Computed values

## MoS6W (P4mm, tetragonal)
PET-MAD-S 1.6 (machine-learned potential) results
remark: doubtful: it relaxed to a cell whose proportions differ from the given one's by over 8%
Hill shear modulus: 23.75 GPa
Hill-averaged Young's modulus: 60.49 GPa
C11: 137.1 GPa
C12: 95.28 GPa
C13: 11.62 GPa
C33: 32.04 GPa

## rutile MgF2 (P42/mnm)
r2SCAN results
Hill shear modulus: 56.94 GPa
Hill-averaged Young's modulus: 145.6 GPa
C11: 150.1 GPa
C12: 100.7 GPa
C13: 67.75 GPa
experimental value: shear modulus = 54.31 GPa (rutile, single crystal, 298 K, Hill average from single-crystal constants, ultrasonic pulse), Young's modulus = 115 GPa, C11 = 140.8 GPa (single crystal, 300 K), C12 = 88 GPa (single crystal), C13 = 62 GPa (single crystal)

## cubic HfO3Pb (Pm-3m, cubic), under an applied pressure of 5 GPa
revTPSS results
Hill shear modulus: 98.15 GPa
Hill-averaged Young's modulus: 253.0 GPa
C11: 397.5 GPa
C12: 101.1 GPa
C44: 74.07 GPa

## Ge2N2O (Cmc21), on the lattice of Ti2N2O
MACE-MPA-0 (machine-learned potential) results
Hill shear modulus: 46.91 GPa
Hill-averaged Young's modulus: 110.0 GPa
VRH Poisson's ratio: 0.172
isotropic aggregate V_P: 5.637 km s⁻¹
polycrystalline shear wave velocity: 3.546 km s⁻¹
θ_D from the mean sound velocity: 453.3 K

## ClF2Na3 (C2/c, monoclinic)
PBEsol results
Hill shear modulus: 16.19 GPa
Hill-averaged Young's modulus: 39.99 GPa
highest zone-center phonon frequency of the computed cell: 306.7 cm⁻¹
energy per atom referenced to the Immm atomic arrangement: -1.661 meV per atom
VRH Poisson's ratio: 0.235
isotropic aggregate V_P: 4.340 km s⁻¹

## KNaSi7 (P3m1, trigonal)
PET-OMat-S (machine-learned potential) results
Hill shear modulus: 17.68 GPa
Hill-averaged Young's modulus: 45.24 GPa
C11: 52.92 GPa
C12: 16.07 GPa
C13: 26.51 GPa
C33: 72.00 GPa

## rock-salt PbTe (Fm-3m)
PET-OMat-S (machine-learned potential) results
Hill shear modulus: 17.64 GPa
Hill-averaged Young's modulus: 45.68 GPa
C11: 89.73 GPa
C12: 10.73 GPa
C44: 9.58 GPa
VRH Poisson's ratio: 0.295
experimental value: shear modulus = 22 GPa (cubic, 293 K, polycrystal average from single-crystal data), Young's modulus = 56 GPa (cubic, polycrystal, 293 K, isotropic average from single-crystal data), C11 = 107.2 GPa (altaite, 298 K), C12 = 7.64 GPa (altaite, 298 K), C44 = 13.43 GPa (single crystal, 303.2 K), Poisson's ratio = 0.28 (300 K, ultrasonic pulse-echo)

## wurtzite AsGa (P6_3mc, hexagonal)
GFN1-xTB (tight binding) results
Hill shear modulus: 28.62 GPa
Hill-averaged Young's modulus: 72.96 GPa
C11: 96.65 GPa
C12: 36.66 GPa
C13: 25.77 GPa
C33: 116.2 GPa
experimental value: AsGa (F-43m): shear modulus = 48.7 GPa, Young's modulus = 117 GPa

## S5Se3Sn4 (Cm, monoclinic)
SevenNet-0 (machine-learned potential) results
Hill shear modulus: 15.02 GPa
Hill-averaged Young's modulus: 38.42 GPa
VRH Poisson's ratio: 0.279
isotropic aggregate V_P: 3.240 km s⁻¹
polycrystalline shear wave velocity: 1.794 km s⁻¹
θ_D from the mean sound velocity: 201.2 K

## GeMgN4Pb2 (Ama2, orthorhombic)
PET-OMat-S (machine-learned potential) results
Hill shear modulus: 28.90 GPa
Hill-averaged Young's modulus: 78.83 GPa
highest zone-center phonon frequency of the computed cell: 615.4 cm⁻¹
energy per atom referenced to the I-4 atomic arrangement: 21.81 meV per atom
VRH Poisson's ratio: 0.364
isotropic aggregate V_P: 4.264 km s⁻¹

## HfSSe (P3m1, trigonal)
PBE+D3(BJ) results
Hill shear modulus: 27.51 GPa
Hill-averaged Young's modulus: 66.57 GPa
C11: 132.3 GPa
C12: 25.53 GPa
C13: 8.70 GPa

## As3In4Sb (P3m1, trigonal)
PET-OMat-S (machine-learned potential) results
Hill shear modulus: 20.26 GPa
Hill-averaged Young's modulus: 52.60 GPa
C11: 72.49 GPa
C12: 32.62 GPa
C13: 23.15 GPa
C33: 88.81 GPa

## V2STe2 (P-6m2)
PET-OMat-S (machine-learned potential) results
Hill shear modulus: 24.71 GPa
Hill-averaged Young's modulus: 59.77 GPa
C11: 55.62 GPa
C12: 31.49 GPa
C13: 0.08 GPa
C33: 142.1 GPa

## Na2O5Si2 (P4/mmm, tetragonal)
SevenNet-l3i5 (machine-learned potential) results
remark: doubtful: the cell is unstable against strain in DFT
Hill shear modulus: 84.39 GPa
Hill-averaged Young's modulus: 202.0 GPa
C11: 137.9 GPa
C12: 73.03 GPa
C13: 59.14 GPa
C33: 436.1 GPa
experimental value: Na2O5Si2 (amorphous): shear modulus = 22.9 GPa, Young's modulus = 60.3 GPa

## GePb2S2Se (P3m1, trigonal)
PET-OMAD-S (machine-learned potential) results
Hill shear modulus: 14.07 GPa
Hill-averaged Young's modulus: 38.65 GPa
C11: 74.35 GPa
C12: 42.83 GPa
C13: 37.25 GPa
C33: 74.45 GPa

## InP (P6_3/mmc, hexagonal)
GFN1-xTB (tight binding) results
Hill shear modulus: 41.13 GPa
Hill-averaged Young's modulus: 107.3 GPa
relative energy vs. the wurtzite polymorph: 98.09 meV per atom
VRH Poisson's ratio: 0.304
isotropic aggregate V_P: 4.988 km s⁻¹
polycrystalline shear wave velocity: 2.645 km s⁻¹
experimental value: InP (F-43m): shear modulus = 34 GPa, Young's modulus = 89 GPa, Poisson's ratio = 0.36, longitudinal speed of sound = 5.16 km/s, transverse speed of sound = 3.1 km/s

## Co2AgAl (Fm-3m)
PET-OMat-S (machine-learned potential) results
Hill shear modulus: 40.00 GPa
Hill-averaged Young's modulus: 110.2 GPa
C11: 164.5 GPa
C12: 142.7 GPa
C44: 87.80 GPa
VRH Poisson's ratio: 0.378

## AgAl4CoNi2 (P4/mmm, tetragonal)
PET-OMat-S (machine-learned potential) results
Hill shear modulus: 51.91 GPa
Hill-averaged Young's modulus: 138.8 GPa
C11: 245.3 GPa
C12: 56.29 GPa
C13: 130.5 GPa
C33: 152.9 GPa

## AlAsIn2P2 (P3m1, trigonal)
PET-OMat-S (machine-learned potential) results
Hill shear modulus: 31.80 GPa
Hill-averaged Young's modulus: 81.14 GPa
C11: 106.8 GPa
C12: 38.81 GPa
C13: 32.68 GPa
C33: 120.7 GPa

## K2ReBr6 (Fm-3m), on the lattice of K2ReCl6
PET-OMat-S (machine-learned potential) results
Hill shear modulus: 11.06 GPa
Hill-averaged Young's modulus: 29.73 GPa
C11: 40.76 GPa
C12: 27.30 GPa
C44: 15.42 GPa
VRH Poisson's ratio: 0.344

## Si5Sn (P3m1, trigonal)
r2SCAN results
Hill shear modulus: 56.83 GPa
Hill-averaged Young's modulus: 138.7 GPa
C11: 164.2 GPa
C12: 44.63 GPa
C13: 36.36 GPa

## Al2NP (P3m1, trigonal)
PET-OMat-S (machine-learned potential) results
Hill shear modulus: 58.31 GPa
Hill-averaged Young's modulus: 149.4 GPa
C11: 183.2 GPa
C12: 62.19 GPa
C13: 76.33 GPa
C33: 239.5 GPa

## InN2Sc (C2/m, monoclinic)
PBEsol results
Hill shear modulus: 115.1 GPa
Hill-averaged Young's modulus: 288.4 GPa

## As3LaSb2 (P-6m2, hexagonal)
PBE results
Hill shear modulus: 29.65 GPa
Hill-averaged Young's modulus: 76.29 GPa
C11: 84.94 GPa
C12: 41.04 GPa
C13: 45.17 GPa
C33: 108.1 GPa

## GeTe2Zn (R-3m, rhombohedral)
SevenNet-0 (machine-learned potential) results
Hill shear modulus: 17.38 GPa
Hill-averaged Young's modulus: 46.48 GPa
C11: 73.24 GPa
C12: 41.70 GPa
C13: 34.04 GPa
C33: 64.56 GPa

## CoPt3Ni2 (C2/m)
EAM (force field) results
Hill shear modulus: 61.08 GPa
Hill-averaged Young's modulus: 167.6 GPa
VRH Poisson's ratio: 0.372
isotropic aggregate V_P: 4.257 km s⁻¹
polycrystalline shear wave velocity: 1.922 km s⁻¹
θ_D from the mean sound velocity: 276.2 K

## litharge (OPb)
PBE+D3(BJ) results
Hill shear modulus: 11.52 GPa
Hill-averaged Young's modulus: 30.67 GPa
C11: 65.00 GPa
C12: 64.50 GPa
C13: 16.46 GPa

## Cs2CuInO2 (C2/m, monoclinic)
PBEsol results
Hill shear modulus: 5.06 GPa
Hill-averaged Young's modulus: 13.49 GPa
VRH Poisson's ratio: 0.333
isotropic aggregate V_P: 2.156 km s⁻¹
polycrystalline shear wave velocity: 1.078 km s⁻¹
θ_D from the mean sound velocity: 115.5 K

## cristobalite-type AsBO4 (I-4, tetragonal)
LDA results
Hill shear modulus: 42.34 GPa
Hill-averaged Young's modulus: 101.8 GPa
C11: 117.4 GPa
C12: -9.47 GPa
C13: 51.97 GPa

## AlAs3GaIn (P3m1, trigonal)
GFN1-xTB (tight binding) results
Hill shear modulus: 18.40 GPa
Hill-averaged Young's modulus: 50.10 GPa
C11: 92.72 GPa
C12: 45.02 GPa
C13: 42.30 GPa
C33: 97.01 GPa

## zinc-blende SnC (F-43m)
PET-MAD-S 1.6+D3(BJ) (machine-learned potential) results
Hill shear modulus: 85.58 GPa
Hill-averaged Young's modulus: 212.7 GPa
C11: 206.1 GPa
C12: 103.3 GPa
C44: 120.4 GPa
VRH Poisson's ratio: 0.242

## FeTe2Zn (R3m, rhombohedral)
SevenNet-0 (machine-learned potential) results
remark: not the ground state
Hill shear modulus: 13.00 GPa
Hill-averaged Young's modulus: 35.58 GPa
C11: 66.64 GPa
C12: 38.55 GPa
C13: 32.01 GPa
C33: 66.80 GPa